Calculated properties

crystal  space group  case  measured  theory  remark  result
Ge1 N4 Si2  Imma  point defect Si_N^{0} (next to 1 Ge and 3 Si), 28-atom supercell, elemental reference states  -  GGA-PBEsol  -  E_form 8.3 eV
As1 Ga2 N1  P3m1  -  -  GGA-PBEsol  -  E_f -0.1 eV per atom
GaBP2  P-4m2  -  -  GGA-PBEsol  -  volume 15 Å³/atom
Si2GeO6  C2  -  -  GGA-PBE  -  formation energy referenced to the P3121 phases of GeO2 and SiO2 11.30 meV/atom
As1 Ga6 P2 Sb3  P31m  (10-10) slab, film 12.5 angstroms in thickness  -  LDA  -  calculated minimum direct band gap 0.510 eV
ordered Hf0.75Zr0.25S2  P1  -  -  GGA-PBEsol  -  mean interatomic distance between hafnium and its 7 nearest neighbouring atoms 2.587 Å
Cu2Sb (dicopper antimonide)  -  (001)-oriented film, roughly 12 Å in thickness, outermost Sb sites occupied by As  -  optB88-vdW  -  mean density of states in a window of roughly ±0.2 eV centred on EF 0.437 states/eV per atom
C40 niobium disilicide  P6422  -  -  GGA-PBEsol  -  mean density of states in a window of roughly ±0.2 eV centred on EF 0.390 states/eV per atom
β-gallium oxide  -  (001) slab, film 22.3 angstroms in thickness  bulk Ga2O3 (β, C2/m): smallest direct gap 4.9 eV (ARPES)  rev-vdW-DF2  -  calculated minimum direct band gap 1.254 eV
ordered HgSe0.4Te0.6  Imm2  (100) slab, film 4.6 angstroms in thickness  -  GGA-PBE  -  average nearest-neighbour interatomic distance 2.691 Å; film thickness (nucleus to nucleus) 3.245 Å; shortest nearest-neighbor distance 2.631 Å
TaNbAsP  Imm2  (010) surface, 3.4 Å film  -  r²SCAN  doubtful: it includes the strain energy of another functional's geometry  surface energy γ 1.8 J/m^2
Au1 Ga1  -  (001)-oriented film, roughly 13 Å in thickness, outermost Ga sites occupied by Al  -  RPBE  -  work function φ 4.1 eV
theta-alumina  -  (100) slab, film 5.7 angstroms in thickness  bulk Al2O3 (hR10, R-3c): band gap 8.7 eV (ceramic, >99% purity)  HSE06@PBE  -  calculated minimum direct band gap 6.290 eV
ordered Cd0.5Mg0.5S  P3m1  (11-20) slab, film 8.2 angstroms in thickness  -  HSE06@PBE  -  ionization energy 7.1 eV
Ca1 Mn1 Si1  P4/nmm  point defect Si_Mn^{0}, 24-atom supercell, elemental reference states  -  PET-OMat-S (machine-learned potential)  doubtful: it relaxed to a cell whose proportions differ from the given one's by over 8%  E_form 0.6 eV
ordered Ge0.5Sn0.5Hf2N4  Pm  -  -  GGA-PBE  -  volumetric mass density 7.730 g/cm³; average nearest-neighbour interatomic distance 2.012 Å; lattice parameter along the a axis 8.144 Å; unit-cell parameter b 3.479 Å; lattice constant c 8.633 Å; β (conventional cell) 116.7 °
rock-salt NaBr  Fm-3m  (110) surface, 4.2 Å film  -  HSE  -  ionization energy 7.0 eV
Mo2 Nb1  P-3m1  -  -  GGA-PBEsol  -  mean density of states in a window of roughly ±0.4 eV centred on EF 0.593 states/eV per atom
ordered In0.5Ga0.5AlO3  R3  -  -  GW (G₀W₀@PBE)  -  calculated electronic band gap 4.7 eV
NaCl-type tin selenide  -  (110) slab, film 14.7 angstroms in thickness  -  GGA-PBEsol  -  average nearest-neighbour interatomic distance 2.864 Å; film thickness (nucleus to nucleus) 12.38 Å; shortest nearest-neighbor distance 2.810 Å
zinc blende cadmium telluride  F-43m  (110) slab, film 4.6 angstroms in thickness  ionisation energy 5.8 eV ((110) face)  HSE06@PBE  -  ionization energy 5.8 eV
MgHg2  -  (001) film, about 14 Å thick (on the ordered crystal's own axes), with Cd for the outermost Hg  -  r²SCAN  -  work function φ 4.0 eV
face-centered cubic palladium  -  point defect Va_Pd^{0}, 27-atom supercell, elemental reference states  Pd (Fm-3m): vacancy formation energy 1.85 eV (by positron annihilation)  GFN1-xTB (tight binding)  -  E_form 0.9 eV
ordered PbS0.5Se0.5  R-3m  point defect Va_Pb^{0}, 28-atom simulation cell  -  GGA-PBEsol  -  mean outward displacement of first-shell atoms from the defect site 0.106 Å; largest host-atom relaxation distance 0.157 Å
rock-salt MnO  Fm-3m  -  ordered moment 4.58 μB (for Mn)  WC  not the ground state  mean density of states in a window of roughly ±0.2 eV centred on EF 0.527 states/eV per atom; average Fermi velocity 4.378 10⁵ m/s; spin polarization ratio near the Fermi energy 30.08 %; largest on-site spin moment 4.032 μB
Bi1 Sb3 Te6  Cm  two-dimensional structure, 1L nanosheet  -  LDA  -  ionization energy 5.3 eV
Nb1 Ru5 Ti4  P4/m  -  -  GGA-PBE  -  mean density of states in a window of roughly ±0.4 eV centred on EF 0.442 states/eV per atom
Ti (titanium)  Fm-3m  point defect Va_Ti^{0}, 27-atom supercell, elemental reference states  Ti (P63/mmc): vacancy formation energy 1.27 eV  GFN1-xTB (tight binding)  -  E_form 0.7 eV
rock salt sodium chloride  Fm-3m  (110) slab, film 5.9 angstroms in thickness  NaCl (Fm-3m): surface energy 0.3 J/m² (single crystal)  r²SCAN+D3(BJ)  doubtful: it includes the strain energy of another functional's geometry  surface energy γ 0.5 J/m^2
PbSi4Ge5  I-4m2  -  -  GGA-PBE  doubtful  mean density of states in a window of roughly ±0.2 eV centred on EF 0.065 states/eV per atom
Au1 F5 Li2  Cmcm  -  -  r²SCAN+SOC  doubtful: it includes the strain energy of another functional's geometry  E_f -2.1 eV per atom
ordered WS1.75Se0.25  Pm  point defect Va_S^{0} (site 1 of 7), 24-atom simulation cell  -  LDA  -  calculated largest spacing between adjacent energy levels near the Fermi level 0.299 eV; calculated gap between the highest occupied and lowest unoccupied levels 0.299 eV